{"formula": "Hf3Al3C5", "sg": "P63/mmc", "case": "+2% biaxial strain in the (0001) plane", "xc": "r2SCAN", "lattice constant a [Å]": 3.385, "lattice constant c [Å]": 27.13, "density [g/cm³]": 8.344, "mean distance to the nearest neighbour [Å]": 2.147, "shortest distance from C to its first shell of neighbours [Å]": 1.954, "longest distance from C to its first shell of neighbours [Å]": 2.376}
{"formula": "Ta8Nb2Ge5", "sg": "C2/m", "xc": "r2SCAN+rVV10", "calculated band gap [eV]": 0.0}
{"formula": "Pt2AgZn", "sg": "Pmmm", "xc": "r2SCAN", "volume [Å³ per atom]": 15}
{"formula": "oldhamite (CaS)", "xc": "HSE06@PBE", "calculated band gap [eV]": 3.6, "observed": "band gap = 4.43 eV"}